## platinum nickel silver oxide (PtNi₂Ag₃O₆) (#12), V_Ag⁰ (site 1 of 2), 36-atom host supercell
DFT (PBEsol) results
electronic density of states near the Fermi level (within about 0.4 eV): 0.333 states/eV per atom
spin polarisation near the Fermi level: 71.31 %
net spin magnetic moment per cell: 7.94 μ_B
maximum local spin moment: 1.270 μ_B

## ordered Zr₂AuZn₀.₂₅Hg₀.₇₅ (#71)
DFT (PBEsol) results
theoretical density: 11.72 g/cc
mean distance to the closest neighbouring atom: 2.963 Å
length of lattice vector a: 6.109 Å
lattice constant b: 8.359 Å
lattice constant c: 12.12 Å
Zn–neighbour distance averaged over the 12 closest atoms: 2.978 Å

## RbH2OF (Pnma), (010) surface, 4.1 Å film
DFT (PBEsol) results
remark: doubtful: the cells may differ in a second way, such as a distortion that only some of them made, so their differences needn't come from the stated change
z_max − z_min of the slab's atomic positions: 5.614 Å
minimum interatomic distance: 0.968 Å

## Al₃PAs₂ (#186)
vdW-DF-cx results
CBM effective mass: 0.38 m₀

## V-Pd compound V₅Pd₇ (#12), (100) facet, slab thickness = 8.1 Å
DFT (LDA) results
electronic density of states near the Fermi level (within about 0.2 eV): 1.299 states/eV per atom

## francium indium oxide (FrInO₂) (#122), (110) facet, slab thickness = 11.2 Å
HISS results
computed minimum vertical band gap: 3.490 eV

## Ga6Al2P5Sb3 (R3m), neutral Al vacancy (site 2 of 2), 48-atom cell
DFT (PBEsol) results
computed electronic gap between occupied and empty levels: 0.000 eV

## Ca2RhPt3Si4 (P-4m2), neutral Si vacancy (site 1 of 3), 40-atom cell, from the pure elements
PET-MAD-S 1.6 (machine-learned potential) results
defect formation energy: 1.07 eV

## palladium zinc oxide (Pd₃Zn₂O₈) (#12), Zn_Pd⁰ (site 1 of 2), 26-atom host supercell
DFT (r2SCAN) results
average outward displacement of the defect's nearest neighbors: 0.046 Å
displacement d_max of the most displaced host atom: 0.089 Å

## barium scandium arsenide (BaSc₂As₂) (#139), (101) facet, slab thickness = 8.3 Å
DFT (r2SCAN) results
surface energy: 0.86 J m⁻²

## Co-Pd-Au-Ni compound Co₂Pd₅AuNi₆ (#5)
PET-OMat-S (machine-learned potential) results
K_0: 173 GPa

## calcium tin telluride (CaSn₂Te₃) (#71), (010) facet, slab thickness = 9.4 Å
r2SCAN+SOC results
remark: doubtful: it includes the strain energy of another functional's geometry
surface energy: 0.30 J m⁻²

## calcium niobium boride (CaNbB₄) (#191)
DFT (PBEsol) results
electronic density of states near the Fermi level (within about 0.2 eV): 0.312 states/eV per atom
isotropic shear modulus μ (Hill approximation): 189.9 GPa
E_VRH: 429.9 GPa
second-order elastic constant C11: 509.8 GPa
second-order elastic constant C12: 53.36 GPa
second-order elastic constant C13: 69.62 GPa

## FeWO₄Cl (#129), 2D sheet, layer number N = 1
rVV10 results
remark: not the ground state
computed band gap E_g: 0.94 eV

## InSb-IV (Cmcm), Se substituting for Sb (6-fold site), 1 in 12
PET-OMat-S (machine-learned potential) results
energy of substitution: -0.89 eV

## Mg2RhSi (P63/mmc)
MACE-MPA-0 (machine-learned potential) results
remark: without LO-TO splitting
highest phonon wavenumber at q = 0 (without LO–TO splitting): 320 1/cm

## indium gallium aluminum antimonide (In₂Ga₃Al₂Sb₇) (#44), In_Al⁰ (site 2 of 2), 28-atom host supercell
DFT (r2SCAN) results
average outward displacement of the defect's nearest neighbors: 0.116 Å
displacement d_max of the most displaced host atom: 0.122 Å

## ordered Be₂Hf₀.₂₅Zr₀.₇₅ (#69)
OFR2 results
electronic density of states near the Fermi level (within about 0.4 eV): 0.649 states/eV per atom

## CoPtNi2Al2 (P4mm), Cu substituting for Co, 1 in 4
DFT (PBEsol) results
energy of substitution: 0.05 eV

## chalcopyrite copper aluminum selenide, Sn_Se, 1 of 16 replaced
r2SCAN+D3(BJ) results
remark: doubtful
net spin magnetic moment per cell: 0.222 μ_B
maximum local spin moment: 0.042 μ_B

## Mg-Ag-Cu compound MgAgCu (#129)
hybrid DFT (HSE06) results
electronic density of states near the Fermi level (within about 0.4 eV): 0.241 states/eV per atom

## ditin trioxide (Sn₂O₃), 2D sheet
MS-PBEl results
valence band maximum below the vacuum level: 5.42 eV

## calcium tin telluride (Ca₂SnTe₃) (#71)
DFT (PBEsol) results
K_0: 42 GPa

## LaAg6Al6 (C2/m)
rev-vdW-DF2 results
electronic density of states near the Fermi level (within about 0.4 eV): 0.318 states/eV per atom

## Sr₂GeTe₄ (#40)
hybrid DFT (HSE06) results
computed widest band gap in the vicinity of the Fermi level: 1.334 eV
computed electronic gap between occupied and empty levels: 1.334 eV

## scandium zinc bismuth oxide (ScZn₂BiO₆) (#146), In_Zn (site 2 of 2), 1 of 8 replaced
r2SCAN+D3(BJ) results
remark: doubtful: it includes the strain energy of another functional's geometry
energy of substitution: -0.16 eV

## cubic LaAlO3 (Pm-3m)
DFT (r2SCAN) results
remark: doubtful
direction-averaged hole mass m_h (harmonic mean): 0.913 m₀

## (112̄0)-oriented Pb₂SnSTe₂ surface (#164), slab thickness = 8.8 Å
SG4 results
valence band maximum below the vacuum level: 4.31 eV

## ilmenite-type magnesium metagermanate, Co_Mg, 1 of 8 replaced
BLYP results
remark: doubtful: it includes the strain energy of another functional's geometry
energy of substitution: 4.62 eV

## Mg-Ta-Pt compound MgTaPt₂ (#123)
DFT (PBEsol) results
K_0: 179 GPa

## ordered Ga₀.₅Al₀.₅Se₀.₅S₀.₅ (#164), 2D sheet, N = 2 layers
rVV10 results
cleaving energy: 0.32 J m⁻²

## gallium monosulfide (GaS) (#166), Li_Ga, 1 of 14 replaced
hybrid DFT (HSE06) results
computed widest band gap in the vicinity of the Fermi level: 1.662 eV
computed electronic gap between occupied and empty levels: 1.662 eV
measured: GaS (3-layer polytype, R-3m): band gap 2.55 eV (film, room-temperature photoluminescence)